Simulation summary

monoclinic lanthanum zirconium oxide in C2/m, monoclinic, electron carriers by r²SCAN + SOC => S at carrier concentration 1e+18 cm⁻³ and T = 900 K -560 μV K⁻¹, S at carrier concentration 1e+19 cm⁻³ and T = 900 K -363 μV K⁻¹, S at carrier concentration 1e+20 cm⁻³ and T = 900 K -177 μV K⁻¹, S at carrier concentration 1e+21 cm⁻³ and T = 900 K -47 μV K⁻¹
hexagonal boron nitride by r²SCAN+rVV10 (remark: without LO-TO splitting) => highest phonon wavenumber at q = 0 (without LO–TO splitting) 1376 1/cm; vs experiment: highest zone-centre phonon 1370 cm⁻¹ (hexagonal, Lorentz oscillator parameters from literature infrared data)